Within DFT-PBEsol, B2 CoAl [Pm-3m] (-2% biaxial strain in the (001) plane) is found to have a volume per atom of 11.1 Å³ per atom.
CrGa4 [Im-3m] was studied in DFT-PBEsol, where its volume per atom equals 17.5 Å³ per atom.
VZrCN [R3m] was studied in DFT-PBEsol, where its volume per atom equals 10.5 Å³ per atom.
Ca2RuSnO6 [P4/mmm] was studied in MACE-MPA-0 (machine-learned potential), where its volume per atom equals 12.9 Å³ per atom.
Within PET-OMAD-S (machine-learned potential), Zr2Ni [I4/mcm] is found to have a volume per atom of 17.7 Å³ per atom. Experiment gives Zr2Ni (I4/mcm) a volume of 18.47 Å³/atom (diffraction).
Within DFT-r2SCAN, ZnSiN2 [R3m] (pressure: 5 GPa) is found to have a volume per atom of 10.2 Å³ per atom.
Ca2In2O5 [Ima2] was studied in SevenNet-l3i5 (machine-learned potential), where its volume per atom equals 14.7 Å³ per atom.
GeSi2N4 [Pm] (-3% [001] uniaxial strain) was studied in SevenNet-0+D3(BJ) (machine-learned potential), where its volume per atom equals 10.9 Å³ per atom.
Ge5Si [P3m1] ((11-20) in-plane biaxial strain of +0.75%) was studied in GFN1-xTB (tight binding), where its volume per atom equals 24.2 Å³ per atom.
MnCoPd3Cu3 [P-4m2] was studied in DFT-PBEsol, where its volume per atom equals 12.9 Å³ per atom.
ZrTiN2 [P4/mmm] ((100) in-plane biaxial strain of +0.75%) was studied in DFT-r2SCAN, where its volume per atom equals 11.0 Å³ per atom.
WMo2Al [Ama2] (+2.4% [001] uniaxial strain) was studied in DFT-PBEsol, where its volume per atom equals 15.2 Å³ per atom.
Within DFT-r2SCAN, Al [R-3c] is found to have a volume per atom of 16.3 Å³ per atom. As measured, Al (Fm-3m) has a volume of 16.60 Å³/atom (diffraction).
Within DFT-PBEsol, Ga3AlP4 [P3m1] is found to have a volume per atom of 20.2 Å³ per atom.
ZrTa7Si8 [Pmmm] was studied in PET-MAD-S 1.6 (machine-learned potential), where its volume per atom equals 16.0 Å³ per atom.
Within DFT (LDA), Al4P3As [Amm2] (-1.2% biaxial strain in the (001) plane) is found to have a volume per atom of 20.5 Å³ per atom.